Simulation summary

compound, space group, method, remark, result, experiment
rock-salt KBr, Fm-3m, SevenNet-0 (machine-learned potential), -, G_Hill 6.26 GPa; E_VRH 14.38 GPa; c11 20.14 GPa; c12 0.15 GPa; c44 4.54 GPa; VRH Poisson's ratio 0.148, "shear modulus = 7.9 GPa (rock salt, single crystal, 300 K, Hill average of single-crystal constants, ultrasonic pulse), Young's modulus = 27 GPa, C11 = 34.76 GPa (NaCl structure, single crystal, 298 K, adiabatic, ultrasonic), C12 = 5.6 GPa (rocksalt), C44 = 5.15 GPa (rocksalt), Poisson's ratio = 0.3 (rocksalt)"
GaInTe2, "R3m, no. 160", PET-OMAD-S+D3(BJ) (machine-learned potential), -, G_Hill 16.63 GPa; E_VRH 42.34 GPa; c11 63.93 GPa; c12 24.46 GPa; c13 16.42 GPa; c33 44.19 GPa, -
alpha-quartz SiO2, P3121, BKS (force field), -, G_Hill 41.39 GPa; E_VRH 92.68 GPa; c11 89.11 GPa; c12 9.09 GPa; c13 15.88 GPa; c33 108.1 GPa, "shear modulus = 45 GPa (quartz), Young's modulus = 76 GPa (quartz, single crystal, whisker, along whisker axis), C11 = 86.6 GPa (quartz, single crystal), C12 = 6.98 GPa (α-quartz, single crystal), C13 = 11.9 GPa (experiment quoted from Kushibiki et al.), C33 = 105.3 GPa (quartz, single crystal, 293 K)"
Cs2NaGaF6, Fm-3m, PBE, -, G_Hill 15.91 GPa; E_VRH 41.41 GPa; c11 47.60 GPa; c12 28.36 GPa; c44 22.28 GPa, -
PtMg2, "P6222, no. 180", SevenNet-l3i5 (machine-learned potential), -, G_Hill 20.11 GPa; E_VRH 55.52 GPa; c11 111.1 GPa; c12 63.04 GPa; c13 57.12 GPa; c33 118.3 GPa, -
Ga2AlSb3, "P3m1, no. 156", MACE-MPA-0 (machine-learned potential), -, G_Hill 25.55 GPa; E_VRH 65.61 GPa; c11 91.48 GPa; c12 33.80 GPa; c13 26.82 GPa; c33 97.61 GPa, -
TiCu, R-3m, EAM (force field), doubtful: it relaxed to a cell whose proportions differ from the given one's by over 8%, G_Hill 29.03 GPa; E_VRH 78.65 GPa; c11 159.9 GPa; c12 71.06 GPa; c13 51.70 GPa; c33 147.3 GPa, TiCu (amorphous): Young's modulus = 96.7 GPa (293 K)
CrVN2, "Pmm2, no. 25", PET-OMat-S (machine-learned potential), -, G_Hill 246.3 GPa; E_VRH 607.7 GPa; VRH Poisson's ratio 0.234; aggregate compressional wave velocity VP 10.39 km/s; shear sound speed (polycrystalline) 6.127 km/s; ΘD (elastic) 998.9 K, -